Cs2Ru(NO)Cl5·2H2O (P21/c): theory against experiment

### Volume
| source | value | notes |
|---|---|---|
| r2SCAN | 20.65 Å³/atom | calculated |
| lab | 20.13 Å³/atom | diffraction |